Simulation summary

We ran WC on Pb3Nb2HfO9 (space group P-3m1, #164) and found that its calculated band gap is 0.0 eV.

When calcium disulfide (space group C2/c, #15) is calculated with DFT-LDA, the volume is 21 Å³/atom.

When Mn2NbS4 (space group C2/m, #12) is calculated with r²SCAN (remark: doubtful: it relaxed to a cell whose proportions differ from the given one's by over 8%), the density of states within about 0.2 eV of the Fermi level is 0.279 states/eV per atom, the spin polarisation near the Fermi level is 8.20 % and the largest spin moment on one atom is 4.221 μB.

When inverse perovskite Sc3InN (uniaxial [001] strain of +1.5%) is calculated with r²SCAN, the density is 4.880 g/cm³, the mean distance to the nearest neighbour is 2.418 Å, the shortest distance from Sc to its first shell of neighbours is 2.225 Å, the longest distance from Sc to its first shell of neighbours is 2.265 Å and the mean transverse strain is -0.286 %.

We ran mBEEF on Ti4MoCN2 (space group P-6m2, #187) and found that its formation energy is -1.1 eV/atom.

When SrW2S6 (space group C2/m) is calculated with r²SCAN, the formation energy is -1.0 eV/atom.

When Sc4PbTe3 (space group Pm-3m) is calculated with HSE, the calculated band gap is 0.0 eV.

When Si2GeC3 (space group Cm, #8) is calculated with Hartree-Fock, the calculated band gap is 9.0 eV.

When Zr6FeIn5 (space group Immm) is calculated with PET-OMat-S (machine-learned potential), the bulk modulus is 88 GPa.

We ran r²SCAN on CaEu2Al6Ge6 (space group P-31m, #162) (-3% biaxial strain parallel to (0001)) and found that its net magnetic moment is 0.9 μB/atom.

We ran MACE-MPA-0 (machine-learned potential) on RuPd5 (space group C2/m, #12) (+1.6% uniaxial deformation along [100], cell otherwise fixed) and found that its energy relative to the unstrained cell is 3.085 meV/atom and its uniaxial stress, positive in tension is 3.980 GPa.

When HfGeN2O (space group Cc, #9) ((001) biaxial strain, ε_∥ = -1.5%, ε_⊥ = 0) is calculated with HSE, the mean distance to the nearest neighbour is 1.808 Å, the shortest distance from O to its first shell of neighbours is 1.744 Å and the longest distance from O to its first shell of neighbours is 1.913 Å.

We ran MVS on LuCo (space group Cmcm, #63) and found that its density of states within about 0.2 eV of the Fermi level is 0.913 states/eV per atom and its mean Fermi velocity is 1.835 10⁵ m/s.

We ran MACE-MPA-0 (machine-learned potential) on BiSbTe2O7 (space group C2/m, #12) and found that its highest zone-centre vibration of the computed cell is 673.2 cm⁻¹ and its energy relative to the C2 order is 2.569 meV/atom.

We ran r²SCAN+D3(BJ) on tin diselenide (space group Pa-3, #205) and found that its density is 6.208 g/cm³, its mean distance to the nearest neighbour is 2.728 Å, its lattice constant a is 6.665 Å and its shortest distance from Sn to another atom is 2.728 Å. Measurements on SnSe2 (trigonal, P-3m1) find a density of 6.01 g/cm³.

When MnFeGe (space group Pmmn, #59) (+1.6% biaxial strain parallel to (001)) is calculated with r²SCAN, the net magnetic moment is 1.9 μB/atom.

When alpha-PbO (space group P4/nmm) (-2% uniaxial strain along [110]) is calculated with r²SCAN+rVV10, the mean transverse strain is 0.826 %.

We ran HSE on MgCd3Zn2S6 (space group P3m1, #156) (-1% biaxial strain parallel to (11-20)) and found that its volume is 23 Å³/atom.

We ran r²SCAN on RuNi2Pt2Pd (space group P4/mmm, #123) (remark: doubtful) and found that its volume is 13 Å³/atom.

We ran r²SCAN on Au2Ag2Ga (space group P4/mbm, #127) and found that its lattice constant a is 6.749 Å, its lattice constant c is 4.083 Å, its density is 12.13 g/cm³, its mean distance to the nearest neighbour is 2.656 Å, its shortest distance from Au to its first shell of neighbours is 2.573 Å and its longest distance from Au to its first shell of neighbours is 2.887 Å.

When KOsO3 (space group Pm-3m) is calculated with PET-OMat-S (machine-learned potential), the bulk modulus is 182 GPa.

We ran GGA-PBEsol on Fe3Ni (space group Immm, #71) (under an applied pressure of 2 GPa) (remark: doubtful) and found that its density of states within about 0.2 eV of the Fermi level is 1.002 states/eV per atom.

When CsRbMgCrH6 (space group P3m1, #156) (ferromagnetic (10-10) planes stacked antiferromagnetically) is calculated with HSE, the calculated band gap is 2.1 eV.

We ran GGA-PBEsol on SmSF (space group P4/nmm, #129) (under an applied pressure of 16 GPa) and found that its volume is 15 Å³/atom. Experiment gives SmSF (P4/nmm) at ambient pressure a volume of 17.18 Å³/atom (diffraction).